3R-copper indium oxide by PBEsol -> V/N 14 Å³/atom; vs observed: volume = 13.60 Å³/atom (diffraction)
AgHg2GaTe4 [#121], (001) biaxial strain, ε = -2.25% by PBEsol+D3(BJ) -> V/N 31 Å³/atom
germanium diselenide [#14] by GW (G0W0@r2SCAN) -> calculated minimum direct band gap 3.161 eV
Nb3MoRu2 [#123] by GAM -> GH 100.2 GPa, E_Hill 261.3 GPa, elastic constant C11 335.8 GPa, elastic constant C12 181.4 GPa, elastic constant C13 150.1 GPa, elastic constant C33 368.6 GPa
ordered FeSbSe0.75S0.25 [#1], pressurized to 20 GPa by PBEsol (remark: doubtful) -> harmonic mean of the directional hole effective masses 0.690 m_e
Cs3TlF4 [#160] by SevenNet-l3i5 (machine-learned potential) -> bulk modulus 14 GPa
Ir3AgCu2Al2 [Pmmm] by PBEsol -> V/N 13 Å³/atom
Cs3AuGe4 [#59], under uniaxial strain of -1.5% in the [010] direction, other dimensions fixed by r2SCAN -> me* 0.69 m_e
Hf6CuTeSe [P-6] by HSE06 -> V/N 20 Å³/atom
elpasolite cesium silver bismuth chloride, (001) biaxial strain, ε = -2.25% by PBEsol -> calculated minimum direct band gap 2.582 eV
Zr2VS4Se2 [#156] by r2SCAN+D3(BJ) (remark: doubtful: it includes the strain energy of another functional's geometry) -> formation energy -1.3 eV/atom
Zn2BeCd3Se6 [#156] by B3LYP -> calculated minimum direct band gap 2.040 eV